Computed values

| Formula | Symmetry | System | Theory | Remark | Result | measured |
|---|---|---|---|---|---|---|
| tetragonal SiO2 | No. 141 | under 9 GPa pressure | rigid-ion Morse (force field) | - | enthalpy relative to the P3121 structure 112.4 meV/atom | - |
| tetragonal Ba2ZrTiO6 | No. 123 | +2.25% shear, axes [001] and [100] | DFT (PBE) | - | hole mass (harmonic mean over directions) 1.216 m_e | - |
| C15 TiCo2 | Fd-3m | - | DFT-LDA | - | largest spin moment on one atom 0.000 μB | - |
| trigonal Fe3Co4Ni2Si3 | No. 164 | - | r2SCAN meta-GGA | - | magnetic moment 1.28 μB per atom | - |
| Zn3P2O8 | C2/c | +1.2% uniaxial strain along [001] | DFT (PBE) | - | lattice constant a 8.334 Å; lattice constant b 5.637 Å; lattice constant c 15.81 Å; density 3.565 g/cm³; mean distance to the nearest neighbour 1.636 Å; shortest distance from P to its first shell of neighbours 1.526 Å | Zn3P2O8 (C2/c): a = 8.14, b = 5.63, c = 15.04 Å (on the paper's own axes); unstrained Zn3P2O8 (monoclinic, C2/c): density = 3.83 g/cm³ |
| defect chalcopyrite ZnGa2Se4 | No. 82 | biaxially strained by +1% in the (001) plane | DFT (PBEsol) | without LO-TO splitting | highest zone-center phonon 250 cm⁻¹ | unstrained ZnGa2Se4 (I-4): highest zone-centre phonon = 259 cm⁻¹ (room-temperature Raman) |
| monoclinic HfZrCl8 | No. 3 | +1.5% (001) biaxial strain, out-of-plane dimension fixed | r2SCAN+D3(BJ) | - | mean distance to the nearest neighbour 2.384 Å; shortest distance from Hf to its first shell of neighbours 2.302 Å; longest distance from Hf to its first shell of neighbours 2.638 Å | - |
| trigonal Hg2STe | No. 156 | +1% (0001) biaxial strain, out-of-plane dimension fixed | PET-OMat-S (machine-learned potential) | without LO-TO splitting | highest zone-center phonon 213 cm⁻¹ | - |